| formula | space group | case | experimental value | theory | remark | result |
|---|---|---|---|---|---|---|
| Ni9GeSb2 | P4/mmm | - | - | DFT-r2SCAN | - | lattice constant a 3.648 Å; lattice constant c 10.87 Å |
| orthorhombic Al3BP2As2 | No. 25 | - | - | DFT-r2SCAN | - | lattice constant a 3.745 Å; lattice constant b 3.764 Å; lattice constant c 10.97 Å |
| triclinic In6GaP4As3 | No. 1 | - | - | DFT-r2SCAN | - | lattice constant a 4.184 Å; lattice constant b 5.927 Å; lattice constant c 15.13 Å |
| tetragonal La5Cu2Bi | No. 140 | Pb incorporated on the Bi sublattice (PbBi), sublattice concentration 1/4 | - | DFT-r2SCAN | - | lattice constant a 8.404 Å; lattice constant c 13.58 Å; mean distance from the doped site to its 10 nearest neighbours 3.484 Å; change in volume per atom -0.087 % |
| Sc4Ga3Ge | Pmm2 | - | - | DFT-r2SCAN | - | lattice constant a 3.821 Å; lattice constant b 4.061 Å; lattice constant c 10.14 Å |
| beta-CuI | No. 164 | Te incorporated on the I sublattice (TeI), sublattice concentration 1/18 | - | r2SCAN+D3(BJ) | - | lattice constant a 4.095 Å; lattice constant c 7.196 Å; mean distance from the doped site to its 4 nearest neighbours 2.541 Å; change in volume per atom -0.145 % |
| monoclinic SrRuPb2O6 | No. 14 | - | - | DFT-r2SCAN | - | lattice constant a 5.614 Å; lattice constant b 6.279 Å; lattice constant c 9.985 Å; density 7.903 g/cm³; mean distance to the nearest neighbour 2.081 Å; β of the conventional cell 123.4 ° |
| orthorhombic Pd3Au4 | No. 71 | - | - | DFT-r2SCAN | - | lattice constant a 2.901 Å; lattice constant b 3.925 Å; lattice constant c 20.11 Å |
| trigonal Au3InSb | No. 156 | - | - | DFT-r2SCAN | - | lattice constant a 4.660 Å; lattice constant c 5.965 Å; density 12.25 g/cm³; mean distance to the nearest neighbour 2.761 Å; mean distance from Sb to its 11 nearest neighbours 3.195 Å |
| monoclinic La2NiGaO6 | No. 12 | - | - | DFT-PBEsol | - | lattice constant a 9.407 Å; lattice constant b 5.378 Å; lattice constant c 5.475 Å |
| rhombohedral ordered YP0.8Sb0.2 | No. 166 | - | - | DFT-r2SCAN | - | lattice constant a 4.061 Å; lattice constant c 50.73 Å; density 4.746 g/cm³; mean distance to the nearest neighbour 2.856 Å; shortest distance between two atoms 2.817 Å |
| naquite (FeSi) | - | Cd incorporated on the Fe sublattice (CdFe), sublattice concentration 1/32 | - | DFT-r2SCAN | - | lattice constant a 4.427 Å; mean distance from the doped site to its 13 nearest neighbours 2.629 Å; change in volume per atom 1.611 % |
| Li2TiF6 | P-31m | O substituting for F, 5.56% O | - | DFT-PBEsol | - | lattice constant a 4.900 Å; lattice constant c 4.432 Å; mean distance from the doped site to its 3 nearest neighbours 2.001 Å; change in volume per atom 0.608 % |
| Fe5Si3 | Im-3m | Mn substituting for Fe (next to 8 Fe), 10% Mn | - | DFT-PBEsol | - | lattice constant a 5.484 Å; mean distance from the doped site to its 8 nearest neighbours 2.375 Å; change in volume per atom 0.099 % |
| tetragonal PdRh2S4 | No. 141 | - | - | DFT-r2SCAN | - | lattice constant a 7.006 Å; lattice constant c 9.907 Å |
| 4H-ZnS | - | I incorporated on the S sublattice (IS) (site 2 of 2), sublattice concentration 1/16 | - | DFT-r2SCAN | - | lattice constant a 3.842 Å; lattice constant c 12.65 Å |
| cubic TiTaMoRh | No. 216 | - | - | DFT-r2SCAN | - | lattice constant a 6.299 Å; density 11.37 g/cm³; mean distance to the nearest neighbour 2.728 Å; shortest distance between two atoms 2.728 Å |
| perovskite SrHfS3 | No. 62 | - | a = 8.504, b = 3.8, c = 13.893 Å (single crystal, 300 K, single-crystal XRD, on the paper's own axes) | DFT-r2SCAN | - | lattice constant a 7.089 Å; lattice constant b 9.745 Å; lattice constant c 6.744 Å |
| Ag4Zn3 | P6/mmm | - | - | DFT-r2SCAN | doubtful: the cell's symmetry or starting geometry may have kept it from a lower structure | lattice constant a 4.949 Å; lattice constant c 5.307 Å |
| monoclinic Zn2Sn2PAs3 | No. 5 | - | - | DFT-r2SCAN | - | lattice constant a 13.00 Å; lattice constant b 5.821 Å; lattice constant c 5.809 Å |
| tetragonal ScPd5Te | No. 123 | I incorporated on the Te sublattice (ITe), sublattice concentration 1/4 | - | DFT-r2SCAN | - | lattice constant a 4.053 Å; lattice constant c 7.509 Å; mean distance from the doped site to its 8 nearest neighbours 2.763 Å; change in volume per atom 1.059 % |
| B11 TiAu | - | Ni incorporated on the Ti sublattice (NiTi), sublattice concentration 1/16 | - | DFT-r2SCAN | - | lattice constant a 3.320 Å; lattice constant c 6.058 Å; mean distance from the doped site to its 14 nearest neighbours 2.965 Å; change in volume per atom -0.786 % |
| Hf2ZrNbS8 | Pm | - | - | r2SCAN+D3(BJ) | - | lattice constant a 5.855 Å; lattice constant b 3.565 Å; lattice constant c 12.40 Å |
| tetragonal AuCuIn | No. 107 | Sn incorporated on the In sublattice (SnIn), x_Sn = 11.1% | - | DFT-r2SCAN | - | lattice constant a 3.476 Å; lattice constant c 8.518 Å; mean distance from the doped site to its 10 nearest neighbours 2.852 Å; change in volume per atom 0.437 % |
| monoclinic LaSe2 | No. 14 | - | - | DFT-r2SCAN | - | lattice constant a 8.623 Å; lattice constant b 4.287 Å; lattice constant c 8.562 Å; density 6.230 g/cm³; mean distance to the nearest neighbour 2.846 Å; β of the conventional cell 90.22 ° |
| Co2Pd7Ni5 | P3m1 | Mn substituting for Ni (site 4 of 5), 6.67% Mn | - | DFT-r2SCAN | - | lattice constant a 2.674 Å; lattice constant c 29.68 Å; mean distance from the doped site to its 12 nearest neighbours 2.639 Å; change in volume per atom 0.334 % |
| L12 TiPd3 | - | Sc incorporated on the Ti sublattice (ScTi), sublattice concentration 1/8 | - | DFT-r2SCAN | - | lattice constant a 3.901 Å; mean distance from the doped site to its 12 nearest neighbours 2.795 Å; change in volume per atom 0.659 % |
| GdCuOSe | P4/nmm | Sb substituting for Se, 1 in 8 | - | DFT-PBEsol | - | lattice constant a 3.884 Å; lattice constant c 8.701 Å; mean distance from the doped site to its 4 nearest neighbours 2.553 Å; change in volume per atom 1.968 % |
| double hexagonal close-packed FeH | - | Co incorporated on the Fe sublattice (CoFe) (site 1 of 2), x_Co = 6.25% | - | DFT-r2SCAN | - | lattice constant a 2.636 Å; lattice constant c 9.000 Å; mean distance from the doped site to its 6 nearest neighbours 1.741 Å; change in volume per atom -0.846 % |
| cubic CrMnCoSi | No. 216 | - | - | DFT-PBEsol | doubtful | lattice constant a 5.594 Å; density 7.360 g/cm³; mean distance to the nearest neighbour 2.422 Å; shortest distance between two atoms 2.422 Å |
| trigonal AlB3P2As2 | No. 156 | S incorporated on the P sublattice (SP) (site 1 of 2), sublattice concentration 1/8 | - | DFT-r2SCAN | - | lattice constant a 3.425 Å; lattice constant c 11.60 Å; mean distance from the doped site to its 4 nearest neighbours 2.141 Å; change in volume per atom 0.724 % |
| monoclinic Mg3Ag2Ga9 | No. 12 | Cu incorporated on the Ag sublattice (CuAg), sublattice concentration 1/4 | - | DFT-r2SCAN | - | lattice constant a 12.78 Å; lattice constant b 9.673 Å; lattice constant c 4.241 Å; mean distance from the doped site to its 11 nearest neighbours 2.780 Å; change in volume per atom -1.740 % |